SevenNet-0 (machine-learned potential) run on tetragonal Ta2Nb2CN3 in P4/mmm, at 8 gigapascals finished: cell volume per atom = 10.7 Å³/atom
MACE-MPA-0 (machine-learned potential) run on Pb2ZrTiO6 in R3m finished: cell volume per atom = 14.1 Å³/atom
CHGNet 0.3.0+D3(BJ) (machine-learned potential) run on monoclinic NaLi3Ta2Nb2O12 in Cm, -1.5% biaxial strain parallel to (001) finished: cell volume per atom = 14.6 Å³/atom
PBEsol run on hexagonal NiSe, at 5 gigapascals finished: cell volume per atom = 14.3 Å³/atom; vs lab value: NiSe (P63/mmc) at ambient pressure: volume 15.55 Å³/atom (diffraction)
Stillinger-Weber (force field) run on trigonal Cd4Hg2SSe5 in P3m1, +1.6% biaxial strain parallel to (11-20) finished: cell volume per atom = 27.9 Å³/atom
r2SCAN+rVV10 run on WReSe3Te in P3m1, at 6 GPa finished: cell volume per atom = 20.0 Å³/atom
r2SCAN run on rhombohedral GaSnB2 in R-3m, at 7.5 gigapascals finished: cell volume per atom = 12.7 Å³/atom
BLYP+D3(BJ) run on hexagonal Ga2SeS in P63mc, -1.5% biaxial strain parallel to (0001) finished: cell volume per atom = 22.5 Å³/atom
PBE run on rhombohedral InAl4P5 in R3m, [0001] axis strained uniaxially by -3% finished: cell volume per atom = 21.5 Å³/atom
LDA run on tetragonal Zr2GeSiO8 in I-4 finished: cell volume per atom = 9.9 Å³/atom
PBE+D3(BJ) run on 2H-TaS2, at 3 gigapascals finished: cell volume per atom = 18.0 Å³/atom; vs lab value: TaS2 (P63/mmc) at ambient pressure: volume 19.18 Å³/atom (diffraction)
LDA run on SnZnTe2 in Pmmn, at 4 GPa finished: cell volume per atom = 24.5 Å³/atom
PBE run on tetragonal SrAg2Si2 in I4/mmm finished: cell volume per atom = 20.5 Å³/atom; vs lab value: volume 20.11 Å³/atom (diffraction)
PET-MAD-S 1.6 (machine-learned potential) run on orthorhombic WP2 in Cmc21 finished: cell volume per atom = 14.8 Å³/atom; vs lab value: volume 14.64 Å³/atom (diffraction)
PBEsol run on TaNb3P4 in Pmm2, +1.2% biaxial strain in the (010) plane finished: cell volume per atom = 15.7 Å³/atom
rev-vdW-DF2 run on TaTiN2 in P-6 finished: cell volume per atom = 10.9 Å³/atom
PET-OMat-S (machine-learned potential) run on trigonal SnSi3 in P3m1 finished: cell volume per atom = 23.9 Å³/atom
GFN1-xTB (tight binding) run on monoclinic Ge3Si5 in Pm, [100] axis strained uniaxially by -1.6% finished: cell volume per atom = 22.6 Å³/atom
PBEsol run on Hf2TaC3 in Immm finished: cell volume per atom = 11.7 Å³/atom
PET-OMat-S (machine-learned potential) run on monoclinic Ge2Si in C2/m, at 2 gigapascals finished: cell volume per atom = 21.9 Å³/atom
PBE run on 2H-SiC in P63mc, +1% biaxial strain parallel to (0001) finished: cell volume per atom = 10.7 Å³/atom; vs lab value: unstrained SiC (P63mc): volume 10.34 Å³/atom (diffraction)
SevenNet-l3i5 (machine-learned potential) run on monoclinic InAl2N3 in Cc, -1.5% biaxial strain parallel to (001) finished: cell volume per atom = 11.9 Å³/atom
r2SCAN+D3(BJ)-ATM run on monoclinic In5AlP4As2 in Cm finished: cell volume per atom = 25.4 Å³/atom
LDA run on hexagonal NbWS4 in P-6m2 finished: cell volume per atom = 17.5 Å³/atom
MACE-MPA-0 (machine-learned potential) run on orthorhombic InGaP2 in Pmn21, -0.75% biaxial strain parallel to (001) finished: cell volume per atom = 23.6 Å³/atom
PET-OMat-S (machine-learned potential) run on wurtzite AlP in P63mc finished: cell volume per atom = 20.9 Å³/atom
r2SCAN run on FePtPd2 in Fm-3m, at 6 GPa finished: cell volume per atom = 14.3 Å³/atom
PBE run on HfNF in P-1, -1% biaxial strain in the (001) plane finished: cell volume per atom = 13.6 Å³/atom
optB88-vdW run on trigonal AuGaTe2 in P3m1, +2% biaxial strain parallel to (0001) finished: cell volume per atom = 33.6 Å³/atom
MACE-MPA-0 (machine-learned potential) run on tetragonal Pb2CoCdO4 in P4/mmm finished: cell volume per atom = 16.9 Å³/atom
r2SCAN run on orthorhombic HfZrN2 in Pmmn, -2% biaxial strain parallel to (001) finished: cell volume per atom = 11.4 Å³/atom
PBE run on Na2ZnVO4 in P-6m2 finished: cell volume per atom = 13.5 Å³/atom